DFT results

[optB86b-vdW] HfTa2Ge2Si4 [C222] (remark: doubtful: it includes the strain energy of another functional's geometry): formation energy = -0.42 eV per atom
[optB86b-vdW] Mo3Se5Te [Cm], nanosheet, 1 ML (remark: doubtful: it includes the strain energy of another functional's geometry): formation energy = -0.52 eV per atom
[PET-OMAD-S (machine-learned potential)] Zr2OsCu [P4/mmm]: formation energy = -0.31 eV per atom
[r2SCAN+D3(BJ)] CuGaPCl [I212121] (remark: doubtful: it includes the strain energy of another functional's geometry): formation energy = -0.41 eV per atom
[WC] ferroelectric orthorhombic zirconia (remark: doubtful: it includes the strain energy of another functional's geometry): formation energy = -3.54 eV per atom [experiment: ZrO2 (phase not stated): formation enthalpy = -1098.2 kJ/mol, or -3.794 eV/atom]
[MACE-MPA-0 (machine-learned potential)] ordered CdZnSn0.5Ge0.5O4 [Pmm2]: formation energy = -1.52 eV per atom
[DFT-LDA] HfSnS2Se2 [Pm], nanosheet, 1 ML: formation energy = -0.87 eV per atom
[SevenNet-l3i5 (machine-learned potential)] Cs2AgTiF6 [Fm-3m]: formation energy = -2.77 eV per atom
[GGA-PBE] In3SbP2 [I-4m2]: formation energy = -0.14 eV per atom
[r2SCAN+rVV10] ordered W0.75Mo0.25Te2 [Pm] (remark: doubtful: it includes the strain energy of another functional's geometry): formation energy = -0.14 eV per atom
[r²SCAN] NbCd3 [Pm-3m]: formation energy = 0.11 eV per atom
[DFT-LDA] VPt3Se8 [P-3m1] (remark: doubtful: it includes the strain energy of another functional's geometry): formation energy = -0.36 eV per atom
[GGA-PBE] InGaAlAs3 [P3m1]: formation energy = -0.34 eV per atom
[SevenNet-0 (machine-learned potential)] ordered Zn0.5Cd0.5SiBi2 [I-4]: formation energy = 0.31 eV per atom
[r²SCAN] ordered Mg0.5Zn1.5SnO4 [Pm] (remark: doubtful: it includes the strain energy of another functional's geometry): formation energy = -1.87 eV per atom
[GGA-PBE] AgCuAl2O4 [P-6m2]: formation energy = -1.97 eV per atom
[SCAN] barium hydride [Pnma] (remark: doubtful: it includes the strain energy of another functional's geometry): formation energy = -0.63 eV per atom [experiment: formation enthalpy = -179 kJ/mol, or -0.618 eV/atom (298 K)]
[r²SCAN] RbBS3 [P21/c]: formation energy = -0.86 eV per atom
[DFT-LDA] ordered Hf0.5Zr0.5S2 [P2/m] (remark: doubtful: it includes the strain energy of another functional's geometry): formation energy = -1.69 eV per atom
[r2SCAN+D3(BJ)-ATM] Ti3F6Br4Cl2 [C2/m]: formation energy = -2.61 eV per atom
[r2SCAN+rVV10] HfTiO4 [I-4m2] (remark: doubtful: it includes the strain energy of another functional's geometry): formation energy = -3.64 eV per atom [experiment: HfTiO4 (orthorhombic alpha-PbO2 type, disordered, Pbcn): formation enthalpy = -2034 kJ/mol (powder, 298 K, oxide-melt solution calorimetry with tabulated oxide enthalpies)]
[MS2] thiospinel nickel cobalt sulfide (remark: doubtful: it includes the strain energy of another functional's geometry): formation energy = -0.57 eV per atom
[MACE-MPA-0 (machine-learned potential)] Mn2Al2PbGe [P4mm]: formation energy = 0.01 eV per atom
[DFT-LDA] PbBi2Te4 [R3m]: formation energy = -0.23 eV per atom [experiment: PbBi2Te4 (R-3m): formation enthalpy = -150 kJ/mol]
[PET-OMAD-S+D3(BJ) (machine-learned potential)] ordered WTe0.25Se1.75, nanosheet: formation energy = -0.33 eV per atom
[SevenNet-l3i5 (machine-learned potential)] ordered Na0.5Li0.5Ta0.5Nb0.5O3 [R3]: formation energy = -2.55 eV per atom
[r²SCAN] Mn2Co3Ni3 [P-4m2] (remark: doubtful: it includes the strain energy of another functional's geometry): formation energy = -0.08 eV per atom
[PW91] ordered Ta0.5Nb0.5P [Pc] (remark: doubtful: it includes the strain energy of another functional's geometry): formation energy = -0.99 eV per atom
[PET-MAD-S 1.6 (machine-learned potential)] Th4As3P [Im-3m]: formation energy = -1.20 eV per atom
[GGA-PBEsol] ordered W0.5Mo0.5PAs [Cm]: formation energy = -0.34 eV per atom
[PET-OMat-S (machine-learned potential)] In3Sn [Cmmm] (remark: doubtful: it relaxed to a cell whose proportions differ from the given one's by over 8%): formation energy = -0.01 eV per atom
[DFT-LDA] HfTe2 [P-3m1], sheet, 1 layer (remark: doubtful: it includes the strain energy of another functional's geometry): formation energy = -0.73 eV per atom